Calculated properties

HSEsol run on trigonal Sn5SiGe6 (No. 156) finished: calculated widest gap near the Fermi level = 0.417 eV, calculated gap between filled and empty levels = 0.417 eV
rev-vdW-DF2 run on trigonal ordered W0.5Mo0.5STe (No. 156), neutral interstitial lithium (Li(i)), 24-atom simulation cell finished: calculated widest gap near the Fermi level = 0.374 eV, calculated gap between filled and empty levels = 0.000 eV
r2SCAN run on rhombohedral Sr2BN2Br (No. 166) finished: calculated widest gap near the Fermi level = 2.927 eV, calculated gap between filled and empty levels = 2.927 eV
r2SCAN run on Y2TaNbO8 (C2), neutral O interstitial, 24-atom cell finished: calculated widest gap near the Fermi level = 3.739 eV, calculated gap between filled and empty levels = 3.739 eV
r2SCAN run on cubic SrTiO3 (Pm-3m), Nb substituting for Ti, 1 in 8 finished: calculated widest gap near the Fermi level = 2.319 eV, calculated gap between filled and empty levels = 0.000 eV [measured: undoped SrTiO3 (Pm-3m): band gap = 3.2 eV (298 K)]
LDA run on rhombohedral Sn2SeO3 (No. 166), arsenic-for-selenium substitution (AsSe), site fraction 1/4 finished: calculated widest gap near the Fermi level = 0.823 eV, calculated gap between filled and empty levels = 0.000 eV
PBE run on ScAlN2 (R-3m), Se substituting for N, 1 in 14 finished: calculated widest gap near the Fermi level = 0.919 eV, calculated gap between filled and empty levels = 0.000 eV
PBE0 run on cubic SiC2N4 (No. 224) finished: calculated widest gap near the Fermi level = 6.324 eV, calculated gap between filled and empty levels = 6.324 eV
HSE06@PBE run on monoclinic MgGeO3 (No. 12), neutral oxygen-site vacancy (VO) (next to 3 Ge and 1 Mg), 30-atom simulation cell finished: calculated widest gap near the Fermi level = 3.961 eV, calculated gap between filled and empty levels = 3.961 eV [measured: undoped MgGeO3 (Pbca): optical gap = 5.68 eV (polycrystal, 295 K, diffuse reflectance)]
PBEsol run on tetragonal CaMoO4 (No. 88) finished: calculated widest gap near the Fermi level = 3.382 eV, calculated gap between filled and empty levels = 3.382 eV [measured: band gap = 4.76 eV (single crystal, optical absorption edge)]
HSE06@PBE run on trigonal Zn6SeTe5 (No. 156) finished: calculated widest gap near the Fermi level = 1.549 eV, calculated gap between filled and empty levels = 1.549 eV
r2SCAN run on monoclinic YGaAl4N6 (No. 8), neutral gallium on the aluminum site (GaAl) (site 4 of 4), 36-atom simulation cell finished: calculated widest gap near the Fermi level = 3.214 eV, calculated gap between filled and empty levels = 3.214 eV